First-principles data

Q: What does PET-OMAD-S (machine-learned potential) give for Zn4Pb3Se7 [#8]?
A: The volume is 27.8 Å³/atom.

Q: What does r2SCAN meta-GGA give for PdZn8 [I4/mmm]?
A: The volume is 14.0 Å³/atom.

Q: What does r²SCAN+SOC give for Cu2AlRh [#25]?
A: The volume is 12.8 Å³/atom.

Q: What does DFT (PBEsol) give for SnTiO4 [#119]?
A: The volume is 12.6 Å³/atom.

Q: What does CHGNet 0.3.0 (machine-learned potential) give for CuAu-ordered InGaP2 [P-4m2] (+2.4% biaxial strain in the (001) plane)?
A: The volume is 23.2 Å³/atom.

Task: estimate the DFT (PBEsol) result for In3GaNSb3 [Pm].
Answer: volume 27.1 Å³/atom

Task: estimate the DFT (PBEsol) result for Mg2Ge3ZnS6 [#10].
Answer: volume 17.9 Å³/atom

Q: What does DFT (PBEsol) give for CaZnCdSO6 [R3] (remark: doubtful: the cells may differ in a second way, such as a distortion that only some of them made, so their differences needn't come from the stated change)?
A: The volume is 10.7 Å³/atom.

Q: What does DFT (PBEsol) give for ZnCo3Y4 [#25] (ε_biax = +0.5% in the (010) plane)?
A: The volume is 20.3 Å³/atom.

Q: What does r2SCAN meta-GGA give for NbTaHf5C3 [#156]?
A: The volume is 16.3 Å³/atom.

Q: What does r2SCAN meta-GGA give for Cu5AgNi [#160]?
A: The volume is 12.2 Å³/atom.

Q: What does GFN1-xTB (tight binding) give for V3C [#59]?
A: The volume is 11.7 Å³/atom.

Task: estimate the MACE-MPA-0 (machine-learned potential) result for Ga4AuPt3Sr2 [#115] (ε_biax = +2% in the (001) plane).
Answer: volume 21.1 Å³/atom

Task: estimate the r²SCAN+D3(BJ) result for As3SeS2Cl3 [#146].
Answer: volume 23.0 Å³/atom

Q: What does HSE06 hybrid DFT give for Bi2SbS2 [#12] (ε_biax = +3% in the (001) plane)?
A: The volume is 29.7 Å³/atom.

Q: What does SevenNet-0 (machine-learned potential) give for AlFeV7Ta3 [#156]?
A: The volume is 14.7 Å³/atom.

Q: What does N12 give for InGa3As2Sb2 [Pmm2]?
A: The volume is 26.9 Å³/atom.

Task: estimate the OFR2 result for AgPd2Hg [#225].
Answer: volume 16.4 Å³/atom

Q: What does PET-OMat-S+D3(BJ) (machine-learned potential) give for VMg2O3 [#71] (ε_[010] = -1%, uniaxial)?
A: The volume is 9.7 Å³/atom.

Task: estimate the EAM (force field) result for Ag7Mo [#139] (remark: not the ground state).
Answer: volume 17.1 Å³/atom

Task: estimate the r2SCAN meta-GGA result for InKP2S7 [#5].
Answer: volume 25.7 Å³/atom
When it is measured, the volume is 24.74 Å³/atom (diffraction).

Q: What does r2SCAN meta-GGA give for Sn2Rh [#64] (ε_[100] = -2%, uniaxial)?
A: The volume is 20.3 Å³/atom.
In the lab, unstrained Sn2Rh (I4/mcm) shows a volume of 19.25 Å³/atom (diffraction).

Task: estimate the Tersoff (force field) result for SiGe3 [#156] (ε_biax = +3% in the (0001) plane).
Answer: volume 23.0 Å³/atom

Task: estimate the HSE06 hybrid DFT result for BiNi3 [#139] (remark: doubtful: it relaxed to a cell whose proportions differ from the given one's by over 8%).
Answer: volume 13.4 Å³/atom

Task: estimate the DFT-LDA result for CsCl-type InTe (pressure: 6 GPa).
Answer: volume 24.3 Å³/atom
When InTe (Fm-3m) at ambient pressure is measured, the volume is 29.22 Å³/atom (diffraction).

Q: What does HSE06 hybrid DFT give for HfRu6Ge4 [#187]?
A: The volume is 14.8 Å³/atom.

Q: What does PET-OMat-S (machine-learned potential) give for AlMo4W2Ti [#166] (R-3m configuration, 50% heteroatomic pairs)?
A: The volume is 15.8 Å³/atom.

Q: What does DFT-LDA give for Ti2N2Se [#194]?
A: The volume is 12.3 Å³/atom.

Task: estimate the DFT (PBEsol) result for Sc4SrCdO8 [#162].
Answer: volume 16.1 Å³/atom

Q: What does DFT (PBEsol) give for Na4Ag2I5Cl [C2/m]?
A: The volume is 29.6 Å³/atom.

Q: What does PET-OMAD-S (machine-learned potential) give for HfTiAs [P-62m]?
A: The volume is 16.9 Å³/atom.

Q: What does MACE-MPA-0 (machine-learned potential) give for rhombohedral TaBiBa2O6?
A: The volume is 16.3 Å³/atom.